When trigonal InAlW$_{2}$O$_{8}$ in P$\bar{3}$m1 is calculated with HSE06, the formation energy per atom is -2.17 eV per atom.
Experimentally, unstrained Fe0.6Ni0.4 (alloy, Fm-3m) has a saturation moment per atom of 1.673 μB (5 K, SQUID magnetometry). When tetragonal Fe$_{3}$Ni$_{2}$ in P4/mmm (+1.6% [100] uniaxial strain) is calculated with LDA, the magnetic moment per atom is 1.74 μB/atom.
We ran PET-OMat-S (machine-learned potential) on monoclinic W$_{2}$Mo$_{2}$CrC$_{5}$ in Cm and found that its polycrystalline transverse sound velocity is 4.622 km s⁻¹ and its Θ$_{D}$ (elastic) is 704.8 K.
We ran PET-OMAD-S (machine-learned potential) on Hg5SSeTe3 in R3m (-0.8% biaxial strain in the (0001) plane) and found that its volume is 31.3 Å³ per atom.
When In2Al5As6Sb in R3m is calculated with PET-MAD-S 1.6 (machine-learned potential) (remark: without LO-TO splitting), the highest phonon wavenumber at q = 0 (without LO–TO splitting) is 381 cm-1.
When Co2Si3 in P-4c2 is calculated with r2SCAN, the volume is 11.9 Å³ per atom.
We ran SevenNet-l3i5 (machine-learned potential) on hexagonal NbAlCo in P6$_{3}$/mmc (remark: without LO-TO splitting) and found that its highest phonon wavenumber at q = 0 (without LO–TO splitting) is 309 cm-1.
When hexagonal Hf$_{4}$C$_{2}$GeZn in P$\bar{6}$m2 is calculated with HISS, the calculated band gap is 0.00 eV.